First-principles data

MoO3-II (P21/m) was studied in HSE06@PBE, where its computed band gap equals 3.3 eV. In experiments on MoO3 (orthorhombic alpha-MoO3, Pnma), the band gap is 3.2 eV.